Simulation summary

Task: estimate the r²SCAN result for Li5Si3B12 in I-4m2.
Answer: atomic volume 11.6 A^3/atom

Task: estimate the r²SCAN result for iron telluride (FeTe) in I-4m2.
Answer: atomic volume 28.1 A^3/atom
Experimentally, FeTe (P63/mmc) has a volume of 17.67 Å³/atom (diffraction).

Task: estimate the r²SCAN result for Ga3InY2O9 in P6_3cm.
Answer: atomic volume 12.0 A^3/atom

Task: estimate the r2SCAN+D4 result for cadmium cyanamide (CdCN2) in R-3m.
Answer: atomic volume 13.0 A^3/atom
When CdCN2 (R-3m) is measured, the volume is 13.10 Å³/atom (diffraction).

Q: What does r²SCAN give for BeNa3F5 in P-43m?
A: The atomic volume is 12.3 A^3/atom.

Task: estimate the HSE result for NiAs-type beryllium selenide.
Answer: atomic volume 14.6 A^3/atom

Q: What does r2SCAN+rVV10 give for Ni2Cu7Te12 in P-31m?
A: The atomic volume is 23.3 A^3/atom.

Task: estimate the r²SCAN result for ScAsS in P3m1.
Answer: atomic volume 21.4 A^3/atom

Q: What does HSE06+D3 give for GaSnS3 in P-3m1?
A: The atomic volume is 21.4 A^3/atom.

Task: estimate the r2SCAN+rVV10 result for SnIn3O6 in R3.
Answer: atomic volume 12.9 A^3/atom

Q: What does r²SCAN give for Pt2ThB2C in I4/mmm?
A: The atomic volume is 13.3 A^3/atom.

Q: What does r²SCAN give for Y4N3 in R-3m?
A: The atomic volume is 17.4 A^3/atom.